Calculated properties

Within r2SCAN, triclinic InHf9TaO21 in P-1 is found to have a bulk elastic modulus of 146 GPa.

cubic Sb(SO4)F3 in P2_13 was studied in r²SCAN+rVV10, where its mean atomic volume equals 13.8 Å³ per atom.

monoclinic GaTi2VO8 in Pc was studied in DD-RSH-CAM, where its calculated E_g (DD-RSH-CAM) equals 3.58 eV.

Within r2SCAN, orthorhombic ReRu2Ir in Cmcm is found to have a degree of current spin polarization (negative when minority-spin dominated) of 0.00 %, a minimum plasma energy ħω_p over all directions of 4.80 eV, an ω_p (maximum over directions) of 5.91 eV, a resistivity × mean free path (ρλ) of 9.7 10⁻¹⁶ Ω m², a product of bulk resistivity and mean free path along the most favourable axis of 8.7 10⁻¹⁶ Ω m² and a ρλ along the worst axis of 13.0 10⁻¹⁶ Ω m².

cubic Sb3TeSe3(310) surface in I-43m was studied in r²SCAN+rVV10, where its surface formation energy equals 0.32 J/m².

tetragonal ZnGa2GeAs4 in P-42c was studied in a learned potential, on slabs that it relaxed and DFT didn't, where its ⟨γ⟩_Wulff (MLIP-relaxed slabs, not DFT-relaxed) equals 0.92 J/m², its area fraction of the dominant facet family in the Wulff shape (MLIP-relaxed slabs, no DFT relaxation) equals 51 %, its equilibrium morphology flatness from MLFF-optimised slabs without DFT re-optimisation equals 1, its Wulff shape elongation (MLIP-relaxed slabs, no DFT relaxation) equals 1.11 and its ECS sphericity from MLFF-relaxed slabs without DFT relaxation equals 0.95.

trigonal SiC(01-12) surface in P-3m1 was studied in r2SCAN, where its surface formation energy equals 3.36 J/m². In experiments on SiC (phase not stated), the mean surface energy is 2.8 J/m² (ceramic).

Within r2SCAN, monoclinic Co2OsGe4Te2 in P2_1/c is found to have a volumetric mass density of 8.53 g/cc, an energy above the convex hull of competing phases of 75 meV atom⁻¹ and a crystal binding energy relative to isolated atoms of 4.22 eV per atom.

Within r2SCAN, orthorhombic HgAl4 in Pmmn is found to have a formation enthalpy of 0.05 eV per atom.

tetragonal HfNbSb in I4/mmm was studied in r2SCAN, where its formation enthalpy equals -0.49 eV per atom.

Within r2SCAN, orthorhombic NaNbS6(011) surface in Cmcm (remark: perhaps lowered by a distortion) is found to have a surface formation energy of 0.09 J/m².

cubic Bi12GeO20 in I23 was studied in r2SCAN, where its mean atomic volume equals 16.0 Å³ per atom. Measurements on it find a volume of 15.82 Å³/atom (diffraction).

Within r2SCAN, tetragonal Cu17GaP9(100) surface in I-4m2 is found to have a surface formation energy of 0.94 J/m².

Within HSE06, as a correction to r²SCAN, trigonal Cd(OH)Cl(0001) surface in P-3m1 is found to have an ionisation potential at the HSE06 level of 8.87 eV and an electron affinity (EA) from the HSE06 hybrid functional of 5.37 eV.

Within r2SCAN, rhombohedral Zr2CrAl3(21-31) surface in R-3m is found to have a surface formation energy of 1.87 J/m².

Within r²SCAN+rVV10, hexagonal Sr5Bi3(10-12) surface in P6_3/mcm is found to have a surface formation energy of 0.63 J/m².

A Zn_Al center in orthorhombic MgAlSbTe in Pca2_1 was studied in r²SCAN+rVV10, against HSE06's band edges, where its zinc acceptor ionization energy equals 0.48 eV and its depth of the deepest CTL from the closest band edge equals 0.48 eV.

CdZn3Sb2N6 in P21 was studied in r²SCAN+rVV10, where its shear modulus equals 61 GPa and its elastic modulus equals 160 GPa.

TaFeSi2 in Pbam was studied in r2SCAN, where its bulk elastic modulus equals 198 GPa.

tetragonal Fe6Co3Pd in P4/mmm was studied in r2SCAN, where its shear modulus equals 72 GPa and its elastic modulus equals 192 GPa.

CsIrO3 in P63/mmc was studied in r2SCAN, where its volumetric mass density equals 6.79 g/cc, its energy above the convex hull of competing phases equals -15 meV atom⁻¹ and its crystal binding energy relative to isolated atoms equals 4.45 eV per atom.

tetragonal Nb3Ge2 in P4/mbm was studied in r2SCAN, where its mean atomic volume equals 16.7 Å³ per atom.

Within r²SCAN+U+rVV10, monoclinic Ti5Sn2O12(100) surface in P2_1/m is found to have an ionisation energy of 5.98 eV.

SrPd(SO3)2 in P-1 was studied in HSE06, where its calculated smallest valence-to-conduction band separation at the same k-point equals 4.03 eV.